{"formula": "Pd3Co11", "sg": "P3m1", "case": "+1.2% biaxial strain in the (0001) plane", "xc": "PBEsol", "volume [Å³ per atom]": 11.7}
{"formula": "GeSi2O6", "sg": "C222", "xc": "PBEsol", "volume [Å³ per atom]": 14.9}
{"formula": "D022 titanium trialuminide", "case": "-3% biaxial strain in the (001) plane", "xc": "PBEsol", "volume [Å³ per atom]": 14.9}
{"formula": "delafossite cuprous aluminate", "sg": "R-3m", "case": "+1.2% biaxial strain in the (0001) plane", "xc": "PET-OMAD-S (machine-learned potential)", "volume [Å³ per atom]": 10.1, "experimental value": "unstrained CuAlO2 (R-3m): volume = 10.04 Å³/atom (diffraction)"}
{"formula": "InB7N8", "sg": "Amm2", "case": "at 1 GPa", "xc": "GFN1-xTB (tight binding)", "volume [Å³ per atom]": 10.7}
{"formula": "SnWS3Se", "sg": "P3m1", "case": "-2% biaxial strain in the (0001) plane", "xc": "PBE+D3(BJ)", "volume [Å³ per atom]": 19.8}
{"formula": "B1 magnesium selenide", "xc": "r²SCAN", "volume [Å³ per atom]": 20.4}
{"formula": "AlGaAsSb", "sg": "Pmm2", "xc": "PBE", "volume [Å³ per atom]": 27.2}
{"formula": "ordered Si0.5Ge0.125Sn0.375", "sg": "P2", "case": "-2% biaxial strain in the (001) plane", "xc": "r²SCAN", "volume [Å³ per atom]": 24.9}
{"formula": "TiVSi", "sg": "F-43m", "xc": "SevenNet-l3i5 (machine-learned potential)", "volume [Å³ per atom]": 17.6}
{"formula": "Zn4Hg2Se3Te3", "sg": "P3m1", "xc": "PBEsol", "volume [Å³ per atom]": 27.2}
{"formula": "AlTlHfAs2", "sg": "P-4m2", "xc": "PET-OMat-S (machine-learned potential)", "volume [Å³ per atom]": 27.7}